First-principles data

According to PBE+D3(BJ), In2O (Pn-3m) has an electronic density of states near the Fermi level (within about 0.2 eV) of 0.507 states/eV per atom.
According to PBE+D3(BJ), AlB$_{3}$Ga$_{2}$N$_{6}$ (Amm2) (external pressure of 1.5 GPa) has a theoretical smallest valence-to-conduction band gap at the same k-point of 2.224 eV.
At the r²SCAN level, α-quartz GeO2 (P3221) shows a conduction-band effective mass of 0.42 m₀.
According to PET-OMat-S (machine-learned potential), GeTeO4 (Cmmm) has a lowest Γ-point phonon frequency excluding acoustic modes (imaginary reported as negative) of -109.2 cm⁻¹.
At the LDA level, WSTe (Cm) (-2.4% uniaxial strain along [100]) (remark: doubtful) shows a conduction-band effective mass of 0.52 m₀.
At the LDA+U level, ordered W$_{0.5}$Mo$_{0.5}$VO$_{5}$ (P$\bar{4}$) shows a conduction-band effective mass of 1.42 m₀.
At the HSE03 level, AlGaInP$_{3}$ (P3m1) shows a theoretical energy band gap of 1.81 eV.
According to r²SCAN, ordered Ge$_{0.75}$Si$_{0.25}$ (R3m) has a volume per atom of 22.2 Å³/atom.
According to PW91, NaP (P4/mmm) has an electronic density of states near the Fermi level (within about 0.2 eV) of 0.266 states/eV per atom.
According to PBE, an isolated sheet of Cl$_{6}$LuY (biaxial strain ε$_{∥}$ = +1.5%) has a CBM depth below vacuum of 3.12 eV.
When GeP2Zn (I-42d) is measured, the band gap is 2.0 eV (single crystal, absorption edge and electroreflectance). At the optB88-vdW level, chalcopyrite GeP$_{2}$Zn (I$\bar{4}$2d) shows a theoretical energy band gap of 1.22 eV.
In experiments on unstrained Ge2Sb2Te5 (hexagonal, P-3m1), the optical gap is 0.5 eV. At the PBE0@PBE level, hexagonal Ge$_{2}$Sb$_{2}$Te$_{5}$ (shear strain of +1.8% between the [11$\bar{2}$0] and [0001] directions) (remark: doubtful: the k-points may have missed a band edge, or a crossing of bands) shows a theoretical energy band gap of 0.98 eV.
At the PBEsol level, cubic BaSnO3 (Pm-3m) shows a formation energy of -2.34 eV atom⁻¹.
According to PBEsol, Fe$_{2}$Ni$_{4}$PdPt (Pmmm) (biaxially strained by +2% in the (001) plane) has a theoretical energy band gap of 0.00 eV.
At the PBE level, AlGaInO$_{6}$Sc (Cm) ((001) biaxial strain, ε$_{∥}$ = +2.4%, ε$_{⊥}$ = 0) shows a conduction-band effective mass of 0.33 m₀.
According to PBEsol, Ni$_{2}$O$_{4}$Zn spinel ((111) biaxial strain, ε$_{∥}$ = +2%, ε$_{⊥}$ = 0) has a net magnetic moment μ of 0.29 Bohr magnetons per atom.
At the PBE+U level, CrLu$_{3}$O$_{8}$Pb (Cmcm) shows a volume per atom of 13.7 Å³/atom.
At the GFN1-xTB (tight binding) level, ordered Sn$_{0.125}$Si$_{0.375}$Ge$_{0.5}$ (Amm2) (biaxially strained by -1% in the (010) plane) shows a volume per atom of 23.8 Å³/atom.
According to MACE-MPA-0 (machine-learned potential), BaO$_{6}$RuSrTi (P4/nmm) has a volume per atom of 12.9 Å³/atom.
At the LDA level, ordered Na$_{0.5}$Li$_{0.5}$TaO$_{2}$ (P$\bar{3}$m1) (remark: doubtful: it includes the strain energy of another functional's geometry) shows a formation energy of -2.65 eV atom⁻¹.
According to PBEsol, AsCa$_{3}$O$_{8}$P (R3m) (+3% strain along [11$\bar{2}$0], no Poisson relaxation) has a conduction-band effective mass of 0.50 m₀.
At the r²SCAN level, O$_{5}$V$_{2}$ (I4/mmm) shows an electronic density of states near the Fermi level (within about 0.2 eV) of 0.246 states/eV per atom.
At the PBE level, ordered Mg$_{0.25}$Hg$_{0.75}$S$_{0.75}$Se$_{0.25}$ (Pm) (biaxially strained by +1% in the (001) plane) shows a longest Hg bond length in the first coordination shell of 2.687 Å and an ε$_{zz}$ (z normal to the (001) plane) of -1.080 %.
At the PBEsol level, GaSc3O6 (R3) (-0.5% biaxial strain in the (0001) plane) shows a volume per atom of 11.0 Å³/atom.